Calculated properties

At the r2SCANh level, hexagonal CuLa3GeS7 [P63] shows a theoretical energy band gap of 2.68 eV. When CuLa3GeS7 (P63) is measured, the band gap is 2.57 eV. According to r2SCAN+D3, monoclinic EuTeS3 [P21/m] has an E_form of -0.96 eV atom⁻¹.